Simulation summary

* AlGaInSb₃ (P3m1): LDA E_f -0.13 eV atom⁻¹
* GeSnC2 (P3m1): LDA E_f 0.96 eV atom⁻¹
* Al4ZrC4 (P-3m1): SevenNet-l3i5 (machine-learned potential) E_f -0.32 eV atom⁻¹
* TaHfPb₂O₆ (P4/mmm): PBE (remark: doubtful: it includes the strain energy of another functional's geometry) E_f -2.26 eV atom⁻¹
* NbTi₂N₃ (C2/m), C2/m order with 50% unlike pairs: PBE E_f -1.47 eV atom⁻¹
* Mo4Se3Te5 (Pm): SCAN (remark: doubtful: it includes the strain energy of another functional's geometry) E_f -0.36 eV atom⁻¹
* Co₅Fe₃ (Amm2): PBEsol E_f 0.08 eV atom⁻¹
* Mo₅WN₆ (C2/m): WC (remark: doubtful: it includes the strain energy of another functional's geometry) E_f -0.76 eV atom⁻¹
* HfTi₂SrO₆ (R32): r²SCAN (remark: doubtful) E_f -3.19 eV atom⁻¹
* Nb₄TaP₅ (P6̄m2): PBE E_f -1.02 eV atom⁻¹
* Pd₃Nb₄P₈ (P4̄m2): PBE E_f -0.53 eV atom⁻¹
* ZrHf₂Se₄Te₂ (P3m1): r2SCAN+rVV10 (remark: doubtful: it includes the strain energy of another functional's geometry) E_f -1.36 eV atom⁻¹
* CuTi (P6̄m2): LDA (remark: doubtful: it includes the strain energy of another functional's geometry) E_f 0.10 eV atom⁻¹ [experiment: CuTi (P4/nmm): formation enthalpy = -22.2 kJ/mol (powder, calorimetry)]
* Cu₂PbBaO₄ (Amm2): PBEsol (remark: doubtful: it includes the strain energy of another functional's geometry) E_f -1.19 eV atom⁻¹
* SnZrHfS₆ (P3m1): PET-OMAD-S+D3(BJ) (machine-learned potential) E_f -1.34 eV atom⁻¹
* TaBiBa₂O₆ (Pmm2): vdW-DF-C09 (remark: doubtful: it includes the strain energy of another functional's geometry) E_f -2.69 eV atom⁻¹
* Cu₂Sn₃CdO₆ (P4mm): MACE-MPA-0 (machine-learned potential) (remark: doubtful: it includes the strain energy of another functional's geometry) E_f -1.01 eV atom⁻¹
* Pt₂EuGe (Pnma): PBE+U E_f -0.78 eV atom⁻¹
* Ta5WC6 (Cmmm): LAK (remark: doubtful: it includes the strain energy of another functional's geometry) E_f -0.50 eV atom⁻¹
* WSeTe (P6̄m2), P-6m2 order with 7% unlike pairs: MACE-MPA-0 (machine-learned potential) (remark: doubtful: it includes the strain energy of another functional's geometry) E_f -0.31 eV atom⁻¹
* LaSbO₄ (lanthanum orthoantimonate) (Cmc2₁): PBE (remark: doubtful: it includes the strain energy of another functional's geometry) E_f -2.02 eV atom⁻¹
* In3Ga2AlP6 (Cm): r2SCAN+D3(BJ) (remark: doubtful: it includes the strain energy of another functional's geometry) E_f -0.44 eV atom⁻¹
* Cu₃GeTe (Pmmm): SCAN (remark: doubtful: it includes the strain energy of another functional's geometry) E_f 0.34 eV atom⁻¹
* Mo₅Ge₃ (I4/mcm): PET-OMAD-S (machine-learned potential) E_f -0.18 eV atom⁻¹